Computed values

AlCr<sub>4</sub>B<sub>6</sub> MAB phase by r²SCAN → largest atomic moment 1.83 μB, magnetisation 0.34 T, size of the spin polarisation at Fermi level 45 %, lead of parallel spins over the best other order 8 meV per magnetic atom
zinc-blende BP (F-43m), element: P by r²SCAN → mean screening shift of P 2p3/2 0.98 eV
Sn<sub>4</sub>MnTi (P6<sub>2</sub>22), (20-21) surface by r²SCAN → surface energy 0.83 J/m²
InZr<sub>4</sub>C<sub>3</sub> (P6<sub>3</sub>/mmc) by r²SCAN → net magnetic moment 0.00 μB per atom
Zn<sub>3</sub>BePt<sub>4</sub> (P4/mmm) by r²SCAN → ratio of the second-greatest to the greatest of the three principal plasma energies 0.92, share of sunlight that a flat surface absorbs 34 %, transmittance of daylight through a film 200 nm thick 0.00 %, plasmonic quality −ε1/ε2 at 555 nm 0.32, reflectance at 555 nm 58 %, contrast of the reflectance between polarisations at 555 nm 24 points
Sn<sub>2</sub>Zr<sub>5</sub>C<sub>3</sub> (R-3m) by Ziman's formula (on r²SCAN's electron-phonon coupling, with PBEsol's spin-orbit correction) → rise of the phonon-limited resistivity with temperature at 300 K in r2SCAN, with any correction for spin-orbit coupling 0.394 % per K
Ba<sub>4</sub>SI<sub>3</sub> (R-3m) by r²SCAN+rVV10 → formation energy -1.80 eV per atom
Y6CN2 (C2/m), (20-1) surface by r²SCAN+rVV10 → work function 3.74 eV
Ni<sub>2</sub>Ti (Fd-3m) by r²SCAN → bulk modulus 199 GPa
TaIr8 (I4/mmm), (411) surface by r²SCAN → work function 5.09 eV
Sc2HfO5 (Pnma) by r²SCAN → volume 10.4 Å³ per atom
Heusler AlHfCu<sub>2</sub> by r²SCAN, for the best-conducting or the mean polarisation (remark: above a zero of ε1 at 1.14 eV that is too damped to count) → energy of the lowest plasmon for the best-conducting or the mean polarisation 16.36 eV
MgAg<sub>2</sub>SiTe<sub>4</sub> (I-4) by perturbation theory (r²SCAN) → electronic permittivity, as AMSET was given it 7.9
chalcopyrite BeSiAs2 (I-42d) by ensemble Monte Carlo (on r²SCAN's valleys corrected by HSE06) → fall of the electrons' velocity between the field of its maximum and twice that field 6 %, maximum drift velocity of electrons 1.14 10⁷ cm/s, field at which electrons reach 90% of their maximum velocity 44 kV/cm, electron mobility along the field by Monte Carlo 740 cm²/(V s), mean energy of electrons at 100 kV/cm 0.168 eV, mean velocity of electrons over their first 50 nm at 100 kV/cm 1.28 10⁷ cm/s
Pd<sub>3</sub>S<sub>2</sub> (R32), (01-12) surface by r²SCAN → surface energy 0.62 J/m²
Ga<sub>4</sub>SrO<sub>7</sub> (C2/c) by Boltzmann equation in r²SCAN → share of the lattice thermal conductivity that is tunnelling between modes at 300 K by the Boltzmann equation in r2SCAN 8.78 %, ratio of the best direction's lattice thermal conductivity to the worst's at 300 K by the Boltzmann equation in r2SCAN 1.66, lattice thermal conductivity in its worst direction at 300 K by the Boltzmann equation in r2SCAN 3.85 W/(m K), mean width of the phonons, as a share of their frequency, at 300 K by the Boltzmann equation in r2SCAN 1.70 %, mean lattice thermal conductivity in r2SCAN at 300 K 4.89 W/(m K)
VB<sub>2</sub>O<sub>4</sub> (P2<sub>1</sub>/c) by r²SCAN+U → largest atomic moment 2.24 μB, magnetisation 0.00 T, lead of parallel spins over the best other order -11 meV per magnetic atom
ZnMg<sub>3</sub>S<sub>4</sub> (Pmn2<sub>1</sub>) by r²SCAN+rVV10 → bulk modulus 65 GPa
GaGeO<sub>3</sub> (P-31m), gap: HSE06, wavelength: 220, thickness: 500 by r²SCAN → calculated Kane energy of the transition across the least direct gap 3.84 eV
CoAl6Ge2 (P-62m), (10-10) surface, no spin by r²SCAN → surface energy 0.77 J/m²
ScCrCl6 (P-31c) by r²SCAN+U+rVV10 → calculated band gap 2.98 eV
BiBaSb (P2<sub>1</sub>/m) by r²SCAN → volume 37.3 Å³ per atom
W<sub>2</sub>NbB<sub>4</sub> (Immm) by r²SCAN, with independent particles → film's extinction coefficient k at 365 nm 2.43, film's refractive index n at 365 nm 2.15
Cd<sub>5</sub>OS<sub>4</sub> (I-4m2) by HSE06 → calculated least direct gap 1.72 eV, density 5.04 g/cm³, energy above competing phases 40 meV/atom
CsAsTe<sub>2</sub> (P2<sub>1</sub>/c) by r²SCAN+rVV10 → shear modulus 8 GPa, Young's modulus 21 GPa
Au<sub>3</sub>NaO<sub>4</sub> (Pm-3n) by r²SCAN, with independent particles → film's extinction coefficient k at 248 nm 1.72, film's refractive index n at 248 nm 1.89
PbSnS3 (Pnma) by PBEsol, with the gap widened to HSE06's → electronic permittivity with the gap widened to HSE06's 9.9, static permittivity with the gap widened to HSE06's 27.0
Al<sub>9</sub>Ba<sub>5</sub> (R-3m) by r²SCAN → width of the hyperbolic range of photon energy 0.07 eV, chroma C* 2, lightness L* 78, redness a* 0.00, yellowness b* -2, least plasma energy over polarisations 1.15 eV
SnPb<sub>2</sub>O<sub>4</sub> (P4<sub>2</sub>/mbc) by r²SCAN → lattice thermal conductivity in its best direction at 300 K by the Boltzmann equation in r2SCAN 4.81 W/(m K)
kesterite-type ZnCu<sub>2</sub>GeS<sub>4</sub> by r²SCAN+rVV10 → lattice thermal conductivity along a at 300 K by the Boltzmann equation in r2SCAN 9.35 W/(m K), lattice thermal conductivity along b at 300 K by the Boltzmann equation in r2SCAN 9.35 W/(m K), lattice thermal conductivity along c at 300 K by the Boltzmann equation in r2SCAN 9.21 W/(m K), free path beyond which half of the heat is carried at 300 K by the Boltzmann equation in r2SCAN 154.7 nm, mean lattice thermal conductivity with one isotope of each element at 300 K by the Boltzmann equation in r2SCAN 9.41 W/(m K), share of the heat-carrying phonons' scattering that is by four-phonon collisions at 300 K by the Boltzmann equation in r2SCAN 13.8 %
jacobsite (Fe<sub>2</sub>MnO<sub>4</sub>) by r²SCAN+U → strongest infrared line 304 cm⁻¹, strength of the strongest infrared line 3860 km/mol per formula unit, strength per volume of all the infrared lines 71.51 km/mol per Å³, share of the strongest infrared line in the strength of all 70 %, highest vibration at Γ, without the longitudinal shift 633 cm⁻¹ [expt.: Fe2MnO4 (Fd-3m): highest zone-centre phonon = 609 cm⁻¹ (nanostructure, 6 nm, Raman)]
CuZn2InSe4 (I-42m) by r²SCAN → density 5.49 g/cm³, energy above competing phases 5 meV/atom, cohesive energy 3.12 eV/atom